C4H8N3O4As in P1, No. 1, P = 0.5 GPa by HSE06+D3(BJ) -> calculated band gap Eg 4.56 eV
c-boron nitride, under biaxial strain of +2% in the (111) plane by GFN1-xTB (tight binding) -> calculated direct band gap 9.305 eV [experiment: BN (hexagonal layered, P63/mmc): smallest direct gap = 6.36 eV (film, 300 K, photocurrent excitation spectroscopy)]
MgAg2SnTe3Se in Amm2, No. 38, Cm configuration, 42% heteroatomic pairs by DFT (PBEsol) -> cell volume per atom 31.1 Å3/atom
K2SrCd2Te4 in C2/m, No. 12, under biaxial strain of -2.4% in the (010) plane by DFT (r2SCAN) -> strain energy 5.782 meV/atom, mean biaxial stress (tension positive) -0.994 GPa
Mg4RhPd2Ag in R-3m, No. 166 by PET-OMat-S (machine-learned potential) -> formation enthalpy -0.54 eV per atom
Ge2SeTe in Cm, No. 8 by SevenNet-0 (machine-learned potential) -> Voigt–Reuss–Hill shear modulus 12.97 GPa, aggregate Young's modulus Y (VRH) 33.24 GPa, Poisson's ratio (Voigt–Reuss–Hill average) 0.282, aggregate compressional wave velocity VP 2.789 km s⁻¹, speed of sound (shear waves, polycrystal) 1.538 km s⁻¹, θD from elastic constants 170.8 K
Ag3ZrSe4 in Pc, No. 7 by vdW-DF3-opt1 (remark: doubtful: it includes the strain energy of another functional's geometry) -> relative energy E_rel (reference: Fmm2 ordering) 3.438 meV/atom
USn3 in P4/mmm, No. 123 by TM -> density of electronic states g(E) within roughly 0.4 eV on either side of the Fermi level 1.073 states/eV per atom, maximum site-projected spin moment 2.118 Bohr magnetons
LiMgFeO3 in Imm2, No. 44, uniaxially strained by +0.75% along [001] by LDA+U -> maximum site-projected spin moment 3.985 Bohr magnetons
Kr (krypton) in Fm-3m, No. 225, +3% biaxial strain parallel to (111), zero out-of-plane strain by r²SCAN+D3(BJ) -> me* 0.49 mₑ [experiment: unstrained Kr (solid, Fm-3m): electron mass = 0.5 m_e (from Wannier series of methyl iodide impurity, impurity absorption spectra)]
HgPb4S3Se2 in I4/mmm, No. 139 by DFT (PBEsol) -> C44 11.16 GPa, Poisson's ratio (Voigt–Reuss–Hill average) 0.290, aggregate compressional wave velocity VP 3.118 km s⁻¹, speed of sound (shear waves, polycrystal) 1.695 km s⁻¹, θD from elastic constants 189.9 K
Be3PbS4 in P-43m, No. 215 by DFT (r2SCAN) -> hole effective mass (harmonic mean over directions) 0.647 mₑ
CaTa7O9 in P4/mmm, No. 123 by OFR2 -> cell volume per atom 12.4 Å3/atom
Mg4CdSnS6 in P2/m, No. 10, at the lattice parameters of Mg4CdZnS6 by DFT (r2SCAN) -> calculated direct band gap 2.219 eV
AgCu2I4 in P-42m, No. 111, P = 1 GPa by MACE-MPA-0 (machine-learned potential) -> cell volume per atom 32.1 Å3/atom
In2Al2B3N7 in Imm2 by DFT (r2SCAN) -> mass density 5.173 g/cm³, mean nearest-neighbour distance 1.783 Å, cell parameter a 2.913 Å, b-axis lattice constant 2.922 Å, lattice constant c 31.23 Å, In-site bond length averaged over the 4 nearest neighbours 2.107 Å
Co2Ga2Se5 in P-3m1, No. 164, P = 1.5 GPa by rVV10 (remark: doubtful) -> density of electronic states g(E) within roughly 0.2 eV on either side of the Fermi level 0.272 states/eV per atom
TbMn4Au in F-43m, No. 216 by DFT (PBEsol) (remark: not the ground state) -> density of electronic states g(E) within roughly 0.2 eV on either side of the Fermi level 2.554 states/eV per atom, spin polarization around the Fermi energy -23.26 %, maximum site-projected spin moment 5.956 Bohr magnetons
VCo4Ga3 in Cmmm, Cmmm order with 33% unlike pairs by DFT (r2SCAN) -> density of electronic states g(E) within roughly 0.4 eV on either side of the Fermi level 0.420 states/eV per atom, spin polarization around the Fermi energy 38.18 %, maximum site-projected spin moment 0.812 Bohr magnetons, relative energy E_rel (reference: I4/mmm ordering) 29.69 meV/atom
CdBr3 in C2, No. 5 by PET-OMAD-S (machine-learned potential) -> cell volume per atom 36.1 Å3/atom
Ba2TlNbO6 in R-3, No. 148 by DFT (r2SCAN) -> formation enthalpy -2.61 eV per atom
Hf3NbZn8 in P3m1, No. 156 by PET-OMat-S (machine-learned potential) (remark: without LO-TO splitting) -> maximum zone-center phonon frequency (no LO-TO splitting) 275 cm-1
KCoAu3C6N6 in P312 by DFT (r2SCAN) (remark: doubtful: the run may have ended in a false, metastable or unconverged electronic or spin state) -> density of electronic states g(E) within roughly 0.4 eV on either side of the Fermi level 0.165 states/eV per atom, spin polarization around the Fermi energy 99.99 %, maximum site-projected spin moment 0.961 Bohr magnetons
MgZn3S2Se2 in Pmm2, No. 25 by HSE12s -> cell volume per atom 22.2 Å3/atom
Rh3Co5 in I-4m2, No. 119 by PET-OMat-S (machine-learned potential) -> formation enthalpy 0.06 eV per atom
Sc4N2Te3 in Pnma, No. 62 by r²SCANh -> calculated band gap Eg 1.84 eV
Pb4MgSeTe4 in I4/mmm, No. 139 by hybrid DFT (HSE06) -> onset of the high-absorption region (α ≥ 10/μm) 1.656 eV, power reflection coefficient at 589 nm 57.13 %, refractive index at 589 nm 5.998, k (589 nm) 2.644, refractive index at 193 nm 1.335, k (193 nm) 1.420
Pb2SeS in P-4m2, No. 115 by DFT (PBEsol) -> cell volume per atom 36.8 Å3/atom
Hf4MnRh3 in P4/mmm, No. 123, uniaxially strained by +2.4% along [110], zero transverse strain by hybrid DFT (HSE06) -> calculated band gap Eg 0.00 eV
HgIn4As4Se in R3m, No. 160, applied [0001]–[1-100] shear of +2.25% by hybrid DFT (HSE06) -> calculated direct band gap 0.251 eV
Sr2FeAsO6 in I4/m, No. 87, magnetic ordering: ferromagnetic by PBEsol+SOC -> maximum site-projected spin moment 3.906 Bohr magnetons, magnitude of the largest atomic orbital magnetic moment 0.020 Bohr magnetons
C10H4Br2N4S4 in P2_1/c, No. 14, P = 3 GPa by HISS -> calculated band gap Eg 1.99 eV